hcp Mg by revTPSS => atomic volume 22.6 Å3/atom; vs measured: volume = 23.24 Å³/atom (diffraction)
buetschliite (K2Ca(CO3)2) by rev-vdW-DF2 => atomic volume 13.7 Å3/atom; vs measured: volume = 13.76 Å³/atom (diffraction)
AuSe (space group C2/m) by MS2 => atomic volume 24.0 Å3/atom; vs measured: volume = 23.02 Å³/atom (diffraction)
Ce3Al (space group P63/mmc) by vdW-DF3-opt2 => atomic volume 24.9 Å3/atom; vs measured: volume = 29.27 Å³/atom (diffraction)
AgSbO3 (space group Fd-3m) by r²SCAN => atomic volume 13.6 Å3/atom; vs measured: volume = 13.44 Å³/atom (298 K, diffraction)
ErCl3 (space group C2/m) by GGA-PBE => atomic volume 35.2 Å3/atom
CsTmZnTe3 (space group Cmcm) by r2SCAN+D3 => atomic volume 35.0 Å3/atom; vs measured: volume = 34.86 Å³/atom (153 K, diffraction)
beta-K3AlF6 (space group I4/m) by MACE-MPA-0 (a learned potential that was trained on PBE), at its own relaxed structure and not DFT's => atomic volume 16.0 Å3/atom
RbAg2SbS4 (space group P3_221) by rVV10 => atomic volume 27.2 Å3/atom; vs measured: volume = 26.49 Å³/atom (diffraction)
O'3-NaNiO2 (space group C2/m) by GGA-PBEsol => atomic volume 9.8 Å3/atom; vs measured: volume = 9.98 Å³/atom (diffraction)
NaAlGe (space group P4/nmm) by MS2 => atomic volume 21.0 Å3/atom; vs measured: volume = 21.46 Å³/atom (diffraction)
orthorhombic LaScO3 (space group Pnma) by vdW-DF-cx => atomic volume 13.1 Å3/atom; vs measured: volume = 13.31 Å³/atom (diffraction)
weissbergite (TlSbS2) (space group P-1) by r²SCAN => atomic volume 28.0 Å3/atom; vs measured: volume = 26.66 Å³/atom (diffraction)
chalcopyrite AgInTe2 by r2SCAN+rVV10 => atomic volume 33.5 Å3/atom; vs measured: volume = 33.02 Å³/atom (diffraction)
CeCo3B2 (space group P6/mmm) by r2SCAN0 => atomic volume 12.0 Å3/atom; vs measured: volume = 11.23 Å³/atom (diffraction)
Mg2Cu (space group Fddd) by r²SCAN => atomic volume 17.7 Å3/atom; vs measured: volume = 18.22 Å³/atom (diffraction)
PdSe (space group P42/mbc) by optB86b-vdW => atomic volume 20.1 Å3/atom; vs measured: volume = 19.50 Å³/atom (153 K, diffraction)
IrS2 (space group Pnma) by GGA-PBEsol => atomic volume 16.5 Å3/atom; vs measured: volume = 16.54 Å³/atom (diffraction)
CsCl-type HfRu by r2SCANh => atomic volume 16.8 Å3/atom; vs measured: volume = 16.90 Å³/atom (diffraction)
orthorhombic CaCl2 (space group Pnnm) by rVV10 => atomic volume 27.5 Å3/atom; vs measured: volume = 28.09 Å³/atom (diffraction)
SnP2S6 (space group R3) by r²SCAN => atomic volume 24.0 Å3/atom
orthorhombic GeS by MS2 => atomic volume 20.6 Å3/atom; vs measured: volume = 20.48 Å³/atom (diffraction)
PrPt (space group Pnma) by OFR2 => atomic volume 23.9 Å3/atom
rhombohedral CsGeCl3 (space group R3m) by GGA-PBE => atomic volume 33.9 Å3/atom